Y2SSe2 (Immm) by HSE06 hybrid DFT -> average volume per atom 27.8 Å³/atom
BaGe2Mg2 (I4/mmm) by r2SCAN meta-GGA -> average volume per atom 24.7 Å³/atom; vs measured: volume 24.71 Å³/atom (diffraction)
Mo2Ti (I4/mmm) by MACE-MPA-0 (machine-learned potential) -> average volume per atom 15.9 Å³/atom
YWN3 (C2/m) by SevenNet-0 (machine-learned potential) (remark: doubtful: it relaxed to a cell whose proportions differ from the given one's by over 8%) -> average volume per atom 14.5 Å³/atom
AlIn3O16W4 (P-1) by DFT (PBEsol) -> average volume per atom 11.6 Å³/atom
BRbS2 (R-3c) by PET-OMAD-S (machine-learned potential) -> average volume per atom 26.8 Å³/atom; vs measured: volume 26.48 Å³/atom (diffraction)
Au3Sc3SnZn2 (Amm2) by r2SCAN meta-GGA -> average volume per atom 18.9 Å³/atom
N6Zn (C2) by HSE06 hybrid DFT -> average volume per atom 14.9 Å³/atom
Ca2MgHf9N3 (P-3m1) by DFT (PBEsol) -> average volume per atom 18.2 Å³/atom
As2Zn (P4_32_12) by HSE06 hybrid DFT -> average volume per atom 23.7 Å³/atom; vs measured: As2Zn (P21/c): volume 23.29 Å³/atom (diffraction)
CoNiAl3 (Imm2) by DFT (PBEsol) -> average volume per atom 12.9 Å³/atom
Ag3AsO8PSc (Cm) by vdW-DF-cx -> average volume per atom 12.8 Å³/atom
Ag2In3 (P4/mbm) by r2SCAN meta-GGA -> average volume per atom 22.8 Å³/atom
CaClI5RbV (P1) by DFT (PBEsol) -> average volume per atom 39.6 Å³/atom
Au2CaIn2 (I4/mmm) by r2SCAN+D3(BJ)-ATM -> average volume per atom 23.4 Å³/atom
Fe4Pd3Pt2 (Imm2) by MACE-MPA-0 (machine-learned potential) -> average volume per atom 14.3 Å³/atom
Ag3SiTe4 (I-42m) by r2SCAN+D3(BJ)-ATM -> average volume per atom 30.1 Å³/atom
IO4Tl (I4_1/a) by r2SCAN meta-GGA -> average volume per atom 18.4 Å³/atom
Pd4Cu3Al2 (P-3m1) by EAM (force field) -> average volume per atom 14.3 Å³/atom
Ca2GeS4 (Fddd) by r2SCAN meta-GGA -> average volume per atom 25.0 Å³/atom
CSn7 (P-43m) by MACE-MPA-0 (machine-learned potential) -> average volume per atom 29.4 Å³/atom
Au5LaY4 (P4/mmm) by r2SCAN meta-GGA -> average volume per atom 23.7 Å³/atom
Co3Ta (P6_3/mmc) by EAM (force field) -> average volume per atom 12.2 Å³/atom; vs measured: Co3Ta (Pm-3m): volume 12.36 Å³/atom (diffraction)
In3Al2P4Sb (R3m) by r2SCAN meta-GGA -> average volume per atom 25.4 Å³/atom
Ca3Bi3As2PSeS2 (P1) by HSE06 hybrid DFT -> average volume per atom 25.9 Å³/atom
Hf2RhZn (P4/mmm) by DFT (PBEsol) -> average volume per atom 17.1 Å³/atom
AlRbS2 (Ama2) by r2SCAN meta-GGA -> average volume per atom 31.8 Å³/atom
AgSnInSe3 (Cmcm) by r2SCAN meta-GGA -> average volume per atom 25.7 Å³/atom
Mg2InAsN4 (Pmn21) by r2SCAN meta-GGA -> average volume per atom 12.8 Å³/atom
S3Sc4Se3 (C2/m) by rev-vdW-DF2 -> average volume per atom 22.4 Å³/atom
LaO8Ta2Y (C2) by HSE06 hybrid DFT -> average volume per atom 13.0 Å³/atom
Al2C3Th2 (Pnnm) by r2SCAN meta-GGA -> average volume per atom 15.8 Å³/atom